DFT (r2SCAN) run on Lu2O2Te (P-3m1) finished: bulk modulus = 112 GPa
DFT (r2SCAN) run on orthorhombic CrO2H (Pmn2_1, no. 31) finished: bulk modulus = 182 GPa [measured: bulk modulus = 191 GPa (300 K, synchrotron X-ray diffraction to 6.2 GPa)]
DFT-PBE run on hexagonal YMgTl intermetallic (P-62m, no. 189) finished: bulk modulus = 54 GPa
DFT (r2SCAN) run on trigonal Li3LuP2 (lithium lutetium phosphide) (P-3m1, no. 164) finished: bulk modulus = 67 GPa
DFT (r2SCAN) run on hexagonal KPt2Cu3 intermetallic (P6/mmm, no. 191) finished: bulk modulus = 100 GPa
DFT (r2SCAN) run on SrOs2P2 (I4/mmm) finished: bulk modulus = 103 GPa
r²SCAN+rVV10 run on monoclinic Au2RbSbP2 (C2/c, no. 15) finished: bulk modulus = 41 GPa
DFT (r2SCAN) run on rhombohedral CoRhF6 (cobalt rhodium fluoride) (R-3, no. 148) finished: bulk modulus = 48 GPa
DFT (r2SCAN) run on orthorhombic PtCuGa intermetallic (Imm2, no. 44) finished: bulk modulus = 182 GPa
DFT-PBE run on tetragonal PrSi2 (praseodymium silicide) (I4_1/amd, no. 141) finished: bulk modulus = 80 GPa
DFT (r2SCAN) run on tetragonal SrRuSi (strontium ruthenium silicide) (P4/nmm, no. 129) finished: bulk modulus = 34 GPa
DFT (r2SCAN) run on spinel Co2ZnO4 finished: bulk modulus = 230 GPa
DFT (r2SCAN) run on tetragonal EuAu4Cd2 intermetallic (I4/mmm, no. 139) finished: bulk modulus = 93 GPa
DFT-PBE run on orthorhombic MoFeB (molybdenum iron boride) (Pnma, no. 62), nonmagnetic calculation finished: bulk modulus = 309 GPa
DFT (r2SCAN) run on tetragonal Na2IrP (sodium iridium phosphide) (P4/nmm, no. 129) finished: bulk modulus = 28 GPa
DFT (r2SCAN) run on rhombohedral Hf2HgS (hafnium mercury sulfide) (R-3m, no. 166) finished: bulk modulus = 128 GPa
DFT-PBE run on orthorhombic NbMnP (niobium manganese phosphide) (Pnma, no. 62) finished: bulk modulus = 214 GPa
r²SCAN+rVV10 run on cubic ReTeS (F-43m, no. 216) finished: bulk modulus = 86 GPa
DFT (r2SCAN) run on ZrTc2 (P63/mmc) finished: bulk modulus = 228 GPa
DFT-PBE run on FeBe2H6 (Fm-3m) finished: bulk modulus = 95 GPa
DFT (r2SCAN) run on tetragonal MgPt2In intermetallic (I4/mmm, no. 139) finished: bulk modulus = 157 GPa
r²SCAN+rVV10 run on orthorhombic RbMgPdF5 (rubidium magnesium palladium fluoride) (Imma, no. 74) finished: bulk modulus = 51 GPa
DFT-PBE run on rhombohedral La4Ti3O12 (lanthanum titanium oxide) (R-3, no. 148) finished: bulk modulus = 147 GPa
r²SCAN+rVV10 run on monoclinic Tl2Hg3S4 (thallium mercury sulfide) (C2/c, no. 15) finished: bulk modulus = 35 GPa
DFT (r2SCAN) run on orthorhombic Nb2Re4BeC (niobium rhenium beryllium carbide) (Amm2, no. 38), nonmagnetic calculation finished: bulk modulus = 307 GPa
DFT-PBE run on tetragonal CoCu2SiS4 (I-42m, no. 121) finished: bulk modulus = 82 GPa
DFT (r2SCAN) run on tetragonal NdRu2Si2 (neodymium ruthenium silicide) (I4/mmm, no. 139) finished: bulk modulus = 142 GPa
r²SCAN+rVV10 run on elpasolite BiAgCs2Cl6 finished: bulk modulus = 32 GPa
DFT (r2SCAN) run on tetragonal EuPd2AuP (europium palladium gold phosphide) (P4/nmm, no. 129) finished: bulk modulus = 109 GPa
DFT (r2SCAN) run on NbO-type WN finished: bulk modulus = 374 GPa [measured: WN (P-6m2): bulk modulus = 342 GPa (powder, hydrostatic volume compression)]
DFT (r2SCAN) run on hexagonal Ta2Co3Si (tantalum cobalt silicide) (P6_3/mmc, no. 194) finished: bulk modulus = 265 GPa
r²SCAN+rVV10 run on cubic Nd3Au3Sb4 (neodymium gold antimonide) (I-43d, no. 220) finished: bulk modulus = 87 GPa